[GGA-PBEsol] AgAlTe2 (space group I-42d, No. 122): V/N = 30 Å³/atom [observed: volume 29.31 Å³/atom (diffraction)]
[GGA-PBEsol] GeSiC2 (space group P-4m2, No. 115), under biaxial strain of -1% in the (100) plane: polycrystalline longitudinal elastic wave velocity v_l = 9.675 km/s, v_t (polycrystal) = 5.981 km/s, Debye temperature Θ_D from the average sound velocity = 885.8 K
[MACE-MPA-0 (machine-learned potential)] TaVC2 (space group P-3m1, No. 164): formation energy per atom = -0.3 eV per atom
[GGA-PBEsol] Nb6SnSb (space group Pm-3, No. 200): V/N = 18 Å³/atom
[GGA-PBEsol] CoB (space group Pnma, No. 62) (remark: doubtful: the average over energy may be far from the value at the Fermi level itself, and can even change the other way): mean density of states in a window of roughly ±0.2 eV centred on E_F = 0.193 states/eV per atom
[GGA-PBEsol] cubic BaF2, pressurized to 10 GPa (remark: without LO-TO splitting): highest-frequency Γ mode without LO–TO splitting = 300 cm-1 [observed: BaF2 (fluorite, Fm-3m) at ambient pressure: highest zone-centre phonon 240.9 cm⁻¹ (single crystal, 300 K, Raman spectroscopy)]
[WC] 6H-SiC (space group P63mc, No. 186), initialized in form 2 of P63mc: theoretical E_g = 1.9 eV [observed: band gap 2.86 eV (6H, 298 K, indirect)]
[r²SCAN] TaN (space group P63/mmc, No. 194) (remark: doubtful): mean magnitude of the group velocity on the Fermi surface = 4.948 10⁵ m/s
[GGA-PBEsol] AgAu (space group P4/mmm, No. 123): mean density of states in a window of roughly ±0.4 eV centred on E_F = 0.262 states/eV per atom, isotropic shear modulus μ (Hill approximation) = 35.02 GPa, VRH-averaged elastic modulus E = 97.35 GPa, highest Gamma-point phonon wavenumber of the calculated cell = 169.4 cm-1, alloy formation energy referenced to the Fm-3m phases of gold and silver = -62.97 meV/atom, polycrystalline Poisson's ratio ν (Hill average) = 0.390
[r²SCAN] ScC2 (space group P6/mmm, No. 191): mean density of states in a window of roughly ±0.2 eV centred on E_F = 0.326 states/eV per atom, mean magnitude of the group velocity on the Fermi surface = 6.770 10⁵ m/s, directionally averaged bare plasma frequency = 7.286 eV, ω_p (basal plane) = 6.962 eV, c-axis unscreened plasma energy = 7.895 eV, product of resistivity and electron mean free path, averaged over directions = 7.107 10⁻¹⁶ Ω m²
[revPBE] WTaCuAl5 (space group P4/mmm, No. 123): mean density of states in a window of roughly ±0.2 eV centred on E_F = 0.372 states/eV per atom
[PET-OMAD-S (machine-learned potential)] GaAl2N2As (space group I-4m2): V/N = 14 Å³/atom